Simulation summary

[PET-OMAD-S (machine-learned potential)] RbGeBi (P63mc, hexagonal): volume = 35.7 Å³/atom
[GGA-PBEsol] BiCu2In2Sb (P-4m2, tetragonal), under 1 GPa: volume = 22.0 Å³/atom
[SevenNet-0 (machine-learned potential)] Bi2Sr5OS (P4/mmm, tetragonal): volume = 32.0 Å³/atom
[GGA-PBEsol] Al4In2As3P3 (P3m1, trigonal), biaxially strained by -0.75% in the (0001) plane: volume = 23.0 Å³/atom
[GGA-PBEsol] Sn2GeSi5 (Imm2, orthorhombic): volume = 23.7 Å³/atom
[HISS] NbZr2Hf3N6 (P3m1, trigonal): volume = 11.4 Å³/atom
[vdW-DF2] Ni4PdTi (F-43m, cubic), uniaxially strained by -2.4% along [001]: volume = 13.1 Å³/atom
[SevenNet-l3i5+D3(BJ) (machine-learned potential)] beta-InSe: volume = 29.9 Å³/atom
[GGA-PBEsol] Y2Sc6SbAs7 (Imm2): volume = 21.5 Å³/atom
[TPSS] InY5N6 (P2/m, monoclinic): volume = 14.4 Å³/atom
[GGA-PBEsol] BaTa2O6 (C2/m): volume = 15.5 Å³/atom
[MS2] Ga3AlP2As2 (Fmm2), +0.5% biaxial strain in the (100) plane: volume = 21.9 Å³/atom
[MS-PBEl] AlRhSr2 (R3m, rhombohedral): volume = 33.8 Å³/atom
[GGA-PBEsol] Bi5InSr2 (Cmmm, orthorhombic): volume = 30.4 Å³/atom
[MACE-MPA-0 (machine-learned potential)] gamma-Si3N4 (Fd-3m), +1.5% biaxial strain in the (111) plane: volume = 8.7 Å³/atom [observed: unstrained Si3N4 (P63/m): volume = 10.39 Å³/atom (200 K, diffraction)]
[r²SCAN] ZrCr2S4 (C2/m, monoclinic), ferromagnetic (100) planes stacked antiferromagnetically: volume = 18.5 Å³/atom
[r²SCAN] cubic CaSiO3 perovskite (Pm-3m), -1.5% uniaxial strain along [001]: volume = 9.1 Å³/atom [observed: unstrained CaSiO3 (P-1): volume = 12.18 Å³/atom (diffraction)]
[r²SCAN+D3(BJ)] KrF3 (P21/c), at 0.5 GPa: volume = 15.7 Å³/atom
[CHGNet 0.3.0 (machine-learned potential)] Sn8AuPt3 (R-3, rhombohedral), under 1.5 GPa: volume = 23.5 Å³/atom
[HISS+SOC] HfLi2F6 (P-31m, trigonal), under 9 GPa: volume = 9.9 Å³/atom [observed: HfLi2F6 (P-31m) at ambient pressure: volume = 11.06 Å³/atom (293 K, diffraction)]
[r²SCAN] AlInLi2SSe3 (P1, triclinic): volume = 23.8 Å³/atom
[PET-MAD-S 1.6+D3(BJ) (machine-learned potential)] C16H12N8Se2 (P-1, triclinic): volume = 10.5 Å³/atom
[rVV10] C10H4F3NO2S (P21/c, monoclinic), under 4 GPa: volume = 9.3 Å³/atom [observed: C10H4F3NO2S (P21/c) at ambient pressure: volume = 11.35 Å³/atom (120 K, diffraction)]
[MACE-MPA-0 (machine-learned potential)] NiIr2 (P-3m1, trigonal), biaxially strained by +1.5% in the (11-20) plane: volume = 13.8 Å³/atom
[PET-OMat-S (machine-learned potential)] Ga3Co4Mg (R-3m, rhombohedral): volume = 12.2 Å³/atom
[HSE06+D3(BJ)] Sn3TiSSe7 (P3m1, trigonal): volume = 23.3 Å³/atom
[BLYP] B2 RuV, under 16 GPa: volume = 13.3 Å³/atom [observed: RuV (Pm-3m) at ambient pressure: volume = 13.37 Å³/atom (diffraction)]
[r²SCAN] Cu3AsS3Se (Ama2): volume = 18.9 Å³/atom
[r²SCAN+D3(BJ)] ErSeI (Pmmn, orthorhombic) (remark: not the ground state): volume = 34.5 Å³/atom
[PET-OMat-S (machine-learned potential)] SrPdNiGa5 (Imm2): volume = 18.6 Å³/atom
[GGA-PBEsol] CuRu2Co (P4/mmm, tetragonal): volume = 12.1 Å³/atom
[GGA-PBEsol] HfSi6CGe6 (Cm): volume = 18.9 Å³/atom